When monoclinic NbTe2 (biaxially strained by +0.8% in the (001) plane) is calculated with PBE+D3(BJ), the electronic density of states near the Fermi level (within about 0.2 eV) is 0.407 states/eV per atom, the strain energy per atom is 0.908 meV atom⁻¹ and the avg. in-plane stress (+ = tension) is 1.013 GPa.
When InGa2AlO6 (indium gallium aluminum oxide) (R3) is calculated with DFT-PBEsol, the calculated energy gap is 2.29 eV.
We ran DFT (LDA) on 4H hexagonal Ag (P63/mmc symmetry prior to optimization) and found that its electronic density of states near the Fermi level (within about 0.2 eV) is 0.268 states/eV per atom and its total energy relative to the hexagonal close-packed (A3) phase is -4.87 meV atom⁻¹.
We ran rev-vdW-DF2 on Pb2BiVO6 (P4/mmm) (remark: not the ground state) and found that its density of states at the Fermi level is 0.141 states/eV per atom, its near-E_F spin polarization is 61.64 % and its largest atomic spin magnetic moment is 0.934 Bohr magnetons.
We ran TPSS on rock-salt ScN (Fm-3m) (-2.4% uniaxial strain along [110]) and found that its electronic density of states near the Fermi level (within about 0.2 eV) is 0.022 states/eV per atom.
When BaPI (Cc) is calculated with DFT-PBE (remark: doubtful: it includes the strain energy of another functional's geometry), the formation enthalpy is -0.78 eV/atom.
We ran DFT-PBE on Hf3NbO8 (hafnium niobium oxide) (P-4m2) (biaxially strained by -2% in the (001) plane) and found that its calculated energy gap is 0.00 eV.
We ran DFT-PBEsol on Hf4ZrN5 (R-3m) (-1.5% biaxial strain in the (0001) plane) and found that its atomic volume is 11.2 A^3/atom.
When Ag2LaNdO4 (I-4m2) is calculated with DFT-PBEsol, the largest atomic spin magnetic moment is 2.740 Bohr magnetons.
We ran DFT-r2SCAN on InAl (R-3m) and found that its electronic density of states near the Fermi level (within about 0.2 eV) is 0.414 states/eV per atom.
We ran r2SCAN+D4 on TlNa2AgO2 (thallium sodium silver oxide) (I4mm) (remark: without LO-TO splitting) and found that its top zone-centre optical mode is 531 cm-1.
When Ba2AgSb (barium silver antimonide) (Fm-3m) is calculated with AM05, the lowest zone-centre optic mode frequency (negative when imaginary) is 55.59 cm-1.
As measured, unstrained OsP2 (Pnnm) has a band gap of 1.2 eV (powder, 300 K, optical reflectance). When marcasite-type OsP2 (Pnnm) (-1% uniaxial strain along [100]) is calculated with DFT-HSE06, the calculated energy gap is 1.52 eV.
When MgB2HfO6 (R-3) is calculated with DFT-PBEsol, the calculated energy gap is 4.93 eV.
We ran DFT-PBEsol on KBe2BO3F2 (R32) (+1.6% uniaxial strain along [11-20]) (remark: doubtful) and found that its reciprocal of the direction-averaged inverse hole effective mass is 2.895 mₑ.
We ran DFT-PBE on MgZnO2 (magnesium zinc oxide) (Pm) (biaxially strained by -0.5% in the (001) plane) and found that its atomic volume is 9.8 A^3/atom.
In the lab, ZrCl4 (P2/c) shows a formation enthalpy of -980.5 kJ/mol (single crystal, 298 K). We ran optB88-vdW on ZrCl4 (zirconium chloride) (P2/c) (remark: doubtful: it includes the strain energy of another functional's geometry) and found that its formation enthalpy is -2.08 eV/atom.
When PbGe2SiO8 (C2) (+1% [100] uniaxial strain) is calculated with DFT-PBE, the strain energy per atom is 0.001 meV atom⁻¹ and the uniaxial tensile stress (negative in compression) is 0.199 GPa.
When Bi2O2Te (I4/mmm) (keeping the Bi2O2Se lattice) is calculated with DFT-PBEsol, the bulk modulus is 119 GPa.
When Ca2Ta2O7 (calcium tantalum oxide) (Fd-3m) is calculated with DFT-PBE, the reciprocal of the direction-averaged inverse hole effective mass is 1.662 mₑ.
We ran DFT-PBEsol on InGa2P2As (I-4m2) and found that its calculated E_g (direct) is 0.701 eV.
We ran SevenNet-l3i5 (machine-learned potential) on KBrF6 (R-3) and found that its atomic volume is 15.7 A^3/atom.
We ran PW91 on InGa2Sb3 (P3m1) and found that its atomic volume is 32.5 A^3/atom.
When InGaSSe (P3m1) (biaxially strained by +3% in the (0001) plane) is calculated with PBE+D3(BJ), the strain energy per atom is 12.39 meV atom⁻¹ and the avg. in-plane stress (+ = tension) is 2.557 GPa.
When LiPb2ReO6 (lithium lead rhenium oxide) (Fm-3m) is calculated with SevenNet-l3i5 (machine-learned potential), the bulk modulus is 78 GPa.
When WTa intermetallic (Cmmm) is calculated with DFT-r2SCAN, the shear sound speed (polycrystalline) is 2.007 km s⁻¹ and the Debye temperature from elastic wave velocities is 263.6 K.
When Fe2CoPd intermetallic (P4/mmm) is calculated with SCAN, the electronic density of states near the Fermi level (within about 0.2 eV) is 0.412 states/eV per atom, the average band velocity magnitude at E_F is 5.169 10⁵ m/s, the near-E_F spin polarization is -40.37 % and the largest atomic spin magnetic moment is 3.072 Bohr magnetons.
We ran DFT-PBE on Ni4AgCuSn2 (P4/mmm) (-0.5% uniaxial strain along [100]) and found that its electronic density of states near the Fermi level (within about 0.2 eV) is 0.642 states/eV per atom.
When Cs2Sn2Cl3Br3 (Pmmm) is calculated with DFT-r2SCAN, the reciprocal of the direction-averaged inverse hole effective mass is 0.089 mₑ.
In the lab, SiO2 (amorphous) shows an electron mass of 0.5 m_e (film, tunnelling effective mass, thermally grown thin oxide, Fowler-Nordheim tunnelling). We ran LAK on β-tridymite SiO2 (P63/mmc) (-2.4% uniaxial strain along [11-20]) and found that its CBM effective mass is 0.61 mₑ.
We ran DFT-PBE on ScInN2 (scandium indium nitride) (P4/mmm) (remark: doubtful) and found that its ⟨ε_∞⟩ is 10.70.
We ran SevenNet-0 (machine-learned potential) on Co3Pd5Ni2 intermetallic (P3m1) (under an applied pressure of 2.5 GPa) and found that its atomic volume is 13.2 A^3/atom.